DFT results

CaSnCl<sub>4</sub> in P4/nmm (on the lattice of CaGeCl4) was studied in DFT-HSE06, where its calculated min. direct gap equals 3.844 eV.
NbTiSi<sub>2</sub> in Pmmm was studied in DFT-PBEsol (remark: doubtful: it includes the strain energy of another functional's geometry), where its ΔE<sub>f</sub> equals -0.5 eV per atom.
ordered Ge<sub>0.25</sub>Si<sub>0.75</sub> in R3m (at 1 GPa) was studied in PET-OMAD-S (machine-learned potential), where its volume per atom equals 20 Å³/atom.
Measurements on unstrained Si3N4 (c (cubic), Fd-3m) find a band gap of 4.8 eV. β-Si<sub>3</sub>N<sub>4</sub> (+2.4% uniaxial strain along [0001]) was studied in HSE06@PBE, where its calculated min. direct gap equals 5.567 eV.
Mo<sub>2</sub>HfTiO<sub>8</sub> in Immm was studied in DFT-PBEsol, where its net magnetization equals 0.3 μ_B/atom.
Ga<sub>2</sub>AlP<sub>3</sub> in I-4m2 (at 4 GPa) was studied in GW (G0W0 from PBE), where its calculated band gap E<sub>g</sub> equals 2.2 eV.
Measurements on SrSi2 (P4332) find a Debye temperature of 380 K (polycrystal, from elastic constants, quoted from Hashimoto et al.). SrSi<sub>2</sub> in R-3m was studied in DFT (LDA), where its elastic tensor component C<sub>33</sub> equals 100.3 GPa, its elastic tensor component C<sub>44</sub> equals 47.75 GPa, its polycrystalline Poisson's ratio ν (Hill average) equals 0.236, its isotropic aggregate V<sub>P</sub> equals 5.842 km s⁻¹, its transverse wave speed c<sub>T</sub> in a polycrystalline solid equals 3.436 km s⁻¹ and its Debye temperature from elastic constants equals 398.5 K.
VRuNb<sub>2</sub>O<sub>8</sub> in Immm was studied in DFT-PBEsol (remark: doubtful), where its average DOS within approximately ±0.4 eV of the Fermi level equals 0.512 states/eV per atom, its spin polarization near the Fermi level equals 56.72 % and its highest spin magnetic moment among all atomic sites equals 1.095 Bohr magnetons.
Hf4ZrC5 in R-3m (+2% biaxial strain in the (0001) plane, other dimensions held) was studied in DFT-PBE (remark: doubtful), where its E<sub>strain</sub> equals 17.62 meV/atom.
Within DFT-HSE06, Li2As3 in C2/m is found to have a calculated band gap E<sub>g</sub> of 1.2 eV.
ZrTaCu2 in P4mm was studied in PET-OMat-S (machine-learned potential) (remark: without LO-TO splitting), where its ω<sub>max</sub>(Γ) equals 212 1/cm.
Within DFT-PBEsol, ordered Pt<sub>2</sub>Si<sub>0.25</sub>Ge<sub>0.75</sub> in P-6m2 is found to have an average DOS within approximately ±0.4 eV of the Fermi level of 0.469 states/eV per atom.
Within DFT (LDA), h-BN in P6<sub>3</sub>/mmc (+2% uniaxial strain along [11-20]) is found to have an E<sub>strain</sub> of 9.146 meV/atom and a uniaxial normal stress (compression negative) of 17.00 GPa.
Ga2AlAs3 in Imm2 (-0.75% biaxial strain in the (001) plane) was studied in DFT-PBE, where its E<sub>strain</sub> equals 0.677 meV/atom and its average in-plane normal stress (+ tensile, − compressive) equals -0.809 GPa.
wurtzite GaSb in P6<sub>3</sub>mc was studied in DFT (LDA), where its volume per atom equals 28 Å³/atom.
YInGa2O6 in R32 was studied in SevenNet-0 (machine-learned potential) (remark: without LO-TO splitting), where its ω<sub>max</sub>(Γ) equals 634 1/cm.